DFT results

Calculations on ZnLa₂PbO₆ (R-3, rhombohedral) with DFT-r2SCAN yield a median optical transition energy of 7.625 eV.
With DFT-r2SCAN, we obtain for ZrGeSi2O8 (P3) a theoretical direct gap E_g,dir of 5.304 eV.
Calculations on Sn₃As₄ (P-43m, cubic) with DFT (LDA) (remark: without LO-TO splitting) yield a highest Γ-point phonon frequency of 228 1/cm.
Calculations on SrNiAl₂ (Cmcm, orthorhombic) with MACE-MPA-0 (machine-learned potential) yield a heat of formation of -0.42 eV atom⁻¹.
Measurements on Ca3GeO (Imma) find an optical gap of 0.8 eV (from a Tauc plot for a direct gap, at room temperature, by diffuse reflectance, on a pressed powder). Calculations on cubic antiperovskite Ca3GeO (Pm-3m) (at 2 GPa) with DFT-HSE06 yield a theoretical bandgap energy of 0.49 eV.
With N12, we obtain for Y₂Ir₂Co (Immm, orthorhombic) (at a pressure of 15 GPa) a total magnetic moment per atom of 0.13 μB per atom.
Calculations on BaSr3O3 (Imm2) (+0.5% biaxial strain in the (001) plane) with PBE0 yield a theoretical bandgap energy of 1.21 eV.
Calculations on Pb₄CdSeTe₄ (I4/mmm, tetragonal) with DFT-PBEsol yield a stiffness matrix element C33 of 120.6 GPa, a stiffness matrix element C44 of 12.86 GPa, a median optical transition energy of 1.954 eV, a Poisson's ratio (Voigt–Reuss–Hill average) of 0.265, a longitudinal sound velocity v_l (polycrystalline) of 3.078 km s⁻¹ and a transverse wave speed c_T in a polycrystalline solid of 1.741 km s⁻¹.
With DFT-HSE06, we obtain for InAl₂P₂Sb (Cm, monoclinic) a heat of formation of -0.45 eV atom⁻¹.
Calculations on Mg₅HgS₄Se₂ (P3m1, trigonal) (-3% equibiaxial strain in (11-20)) with DFT-r2SCAN yield an E_onset (α = 10 μm⁻¹) of 3.658 eV, an optical reflectivity at a wavelength of 589 nm of 15.25 %, an index of refraction n for 589 nm light of 2.261, an extinction coefficient k at 589 nm of 0.195, an index of refraction n for 193 nm light of 2.858 and an extinction coefficient k at 193 nm of 1.526.
Calculations on CoPt₆Mn₅ (Cmmm, orthorhombic) with DFT-PBEsol yield a total magnetic moment per atom of 1.81 μB per atom.
Calculations on YCu₂Sn₂ (P4/nmm, tetragonal) (-2% equibiaxial strain in (001)) with HSE12s yield a volume of 20.2 Å3/atom.
Calculations on ScTiTaO6 (P-31c) with DFT-PBEsol yield an electron effective mass m* of 1.68 mₑ.
With DFT-PBEsol, we obtain for Sr₅Bi₂OSe (P4/mmm, tetragonal) a heat of formation of -1.61 eV atom⁻¹.
With rev-vdW-DF2, we obtain for MoPt₂Se₆ (C2/m, monoclinic) a volume of 21.2 Å3/atom.
With MACE-MPA-0 (machine-learned potential), we obtain for CsCoBr₃ (P6₃/mmc, hexagonal) a bulk modulus K of 11 GPa.
Calculations on SrCaO₂ (P-3m1, trigonal) with rigid-ion Morse (force field) yield a volume of 15.3 Å3/atom.
Calculations on W₆PtRh (P4/mmm, tetragonal) (+2% axial strain in the [001] direction) with DFT-r2SCAN yield a volume of 15.6 Å3/atom.
Calculations on Mg₇MnO₈ (P4/mmm, tetragonal) (-0.5% axial strain in the [110] direction) with rigid-ion Morse (force field) yield a volume of 9.7 Å3/atom.
With SevenNet-0 (machine-learned potential), we obtain for Ru3PtNi2 (Pmma) a volume of 13.4 Å3/atom.
Experimentally, Kr (solid, Fm-3m) has a refractive index of 1.367 (at 589 nm, 67 K). With DD-r2SCANH, we obtain for krypton (Fm-3m, cubic) an E_onset (α = 10 μm⁻¹) of 12.34 eV, an optical reflectivity at a wavelength of 589 nm of 2.327 %, an index of refraction n for 589 nm light of 1.360, an extinction coefficient k at 589 nm of 0.000, an index of refraction n for 193 nm light of 1.403 and an extinction coefficient k at 193 nm of 0.000.
With DFT-PBEsol, we obtain for Sn₂GeSi₅ (Amm2, orthorhombic) (remark: without LO-TO splitting) a highest Γ-point phonon frequency of 443 1/cm.
With DFT-HSE06, we obtain for SnTe₃ (P4/mmm, tetragonal) a theoretical bandgap energy of 0.00 eV.
With DFT (LDA), we obtain for Pb₂NbO₄ (I4/mmm, tetragonal) a volume of 14.6 Å3/atom.